| crystal | symmetry | system | functional | V/N [Å³/atom] | expt. |
|---|---|---|---|---|---|
| tetragonal Mg2LaZn2 | #139 | (110) in-plane biaxial strain of -1% | HISS+SOC | 23.1 | - |
| 1T-titanium ditelluride | - | uniaxial [1-100] strain of +1.5% | rev-vdW-DF2 | 26.7 | unstrained TiTe2 (P-3m1): volume = 26.76 Å³/atom (diffraction) |
| tetragonal AlBN2 | #115 | - | GGA-PBEsol | 8.1 | - |
| Ca2RhNiZn | Imm2 | at 9 GPa | GGA-PBEsol | 17.2 | - |
| tetragonal lead diselenide | #140 | - | LAK | 29.0 | - |
| MgSc3Ag2 | P4/mmm | - | r2SCAN meta-GGA | 21.1 | - |
| cubic NiZrF6 | #225 | (001) in-plane biaxial strain of -0.75% | AM05 | 15.8 | - |
| tetragonal NbW2Pd3 | #123 | - | vdW-DF3-opt2 | 15.4 | - |